First-principles data

compound  symmetry  theory  calculated band gap [eV]  experimental value
CdMgSrP<sub>2</sub>  P3m1  r2SCANh  2.08  -
BiF₆K  R-3  hybrid DFT (HSE06)  5.48  -
HfCuKSe<sub>3</sub>  Cmcm  hybrid DFT (HSE06)  1.17  HfCuKSe3 (P21/m): band gap = 1.3 eV (powder, diffuse reflectance)
LiAuO2  P42/mmc  DFT (r2SCAN)  1.43  -
Na<sub>2</sub>GeSe<sub>3</sub>  P2<sub>1</sub>/c  r2SCAN+rVV10  2.16  band gap = 2.6 eV (absorption edge in optical transmission)
HfMnN<sub>2</sub>  P4/mmm  DFT (r2SCAN)  0.00  -
ZnTh<sub>6</sub>Ge<sub>2</sub>  I4/mcm  DFT (r2SCAN)  0.00  -
Mg2HfZrN4  R-3m  hybrid DFT (HSE06)  2.12  -
alpha-LAH  P2<sub>1</sub>/c  DD-RSH-CAM  7.55  -
Cu<sub>2</sub>SiTe<sub>3</sub>  Cc  hybrid DFT (HSE06)  0.88  -
Sb<sub>2</sub>SeS<sub>2</sub>  P2<sub>1</sub>  r2SCAN+rVV10  1.41  Sb2SeS2 (alloy, Pnma): band gap = 1.42 eV (film, optical transmission)
BiRh<sub>2</sub>Ca<sub>2</sub>  C2/c  DFT (r2SCAN)  0.00  -